crystal & symmetry & case & method & atomic volume [Å³ per atom] & experiment \\
\hline
Si$_{2}$CGe & Pmm2, no. 25 & - & PET-MAD-S 1.6 (machine-learned potential) & 15.4 & - \\
MoCo$_{2}$B$_{4}$ & Immm, no. 71 & - & GGA-PBE & 8.2 & volume 8.34 Å³/atom (diffraction) \\
ordered In$_{0.25}$Ga$_{0.75}$P & R3m, no. 160 & - & LDA & 21.0 & - \\
GaAlTe$_{3}$ & Cm, no. 8 & - & GGA-PBEsol & 28.2 & - \\
Na$_{2}$LiInP$_{2}$ & P$\bar{4}$m2, no. 115 & - & MS2 & 20.3 & - \\
Pt$_{3}$Cd$_{3}$Sn$_{2}$ & Pm, no. 6 & uniaxial strain ∥ [001]: +3% & GGA-PBEsol & 19.4 & - \\
ZrTi3O8 & Immm & +2% biaxial strain in the (001) plane & rigid-ion Morse (force field) & 11.4 & - \\
Ti3Ta2Nb2N7 & R3m & at 12 GPa & GGA-PBE & 9.9 & - \\
CoNiCu & P3m1, no. 156 & - & PET-OMat-S (machine-learned potential) & 11.1 & - \\
SnSiC2 & P-4m2 & - & MACE-MPA-0 (machine-learned potential) & 13.3 & - \\
ZrWSi & P3m1, no. 156 & - & GGA-PBE & 18.3 & - \\
La$_{2}$PbHfO$_{6}$ & R$\bar{3}$, no. 148 & - & GGA-PBE & 16.6 & - \\
Rh$_{5}$B$_{4}$ & P6$_{3}$/mmc, no. 194 & - & GGA-PBEsol & 10.7 & volume 10.72 Å³/atom (diffraction) \\
KAgCl$_{2}$ & P$\bar{3}$m1, no. 164 & - & SCAN & 25.2 & - \\
LaF$_{3}$ & P$\bar{3}$m1, no. 164 & at a pressure of 12 GPa & GGA-PBEsol & 15.1 & LaF3 (P-3c1) at ambient pressure: volume 13.74 Å³/atom (diffraction) \\
Ni$_{3}$Sn$_{3}$Bi & Cm, no. 8 & - & vdW-DF2 & 22.1 & - \\
vacancy-ordered double perovskite Rb$_{2}$TeCl$_{6}$ & - & - & GGA-PBEsol & 29.5 & volume 29.66 Å³/atom (diffraction) \\
CoPd & C2/m, no. 12 & +1% (100) biaxial strain & MEAM (force field) & 13.1 & - \\
PtPdNi2Si4 & Pm & -1.2% biaxial strain in the (001) plane & GGA-PBE & 13.5 & - \\
In5Al3N8 & P3m1 & +1.6% biaxial strain in the (0001) plane & PET-OMat-S (machine-learned potential) & 14.3 & - \\
B2 TiZn & Pm$\bar{3}$m, no. 221 & - & MACE-MPA-0 (machine-learned potential) & 15.5 & - \\
SrSnTi$_{2}$O$_{6}$ & P4mm, no. 99 & - & GGA-PBEsol & 12.1 & - \\
ordered Ge$_{1.5}$Si$_{1.5}$N$_{4}$ & Pm, no. 6 & uniaxial strain ∥ [001]: -0.5% & MACE-MPA-0 (machine-learned potential) & 11.6 & - \\
Co2Ni2Al3 & R-3m & +1.2% biaxial strain in the (0001) plane & MEAM (force field) & 13.0 & - \\
ZrNbSiGe & Pmmm & - & PET-OMAD-S (machine-learned potential) & 17.0 & - \\
ordered Ga$_{0.2}$Al$_{0.8}$P & Imm2, no. 44 & uniaxial strain ∥ [010]: -1% & GGA-PBE & 20.8 & - \\
Na$_{3}$PaF$_{8}$ & I4/mmm, no. 139 & uniaxial strain ∥ [001]: +1.2% & r²SCAN & 13.4 & unstrained Na3PaF8 (I4/mmm): volume 13.38 Å³/atom (100 K, diffraction) \\
GeSb$_{2}$O$_{6}$ & R3, no. 146 & - & GGA-PBEsol & 13.5 & - \\
Lu$_{3}$ZrP$_{4}$ & Pm$\bar{3}$m, no. 221 & - & r²SCAN & 20.2 & - \\
BeY$_{2}$P$_{2}$S & P$\bar{6}$m2, no. 187 & - & r²SCAN & 25.1 & - \\
InTe & P6$_{3}$/mmc, no. 194 & uniaxial strain ∥ [11$\bar{2}$0]: -0.8% & LDA & 33.6 & unstrained InTe (Fm-3m): volume 29.22 Å³/atom (diffraction) \\
Au$_{3}$Ag$_{3}$Sn$_{2}$ & Amm2, no. 38 & - & GGA-PBE & 19.6 & - \\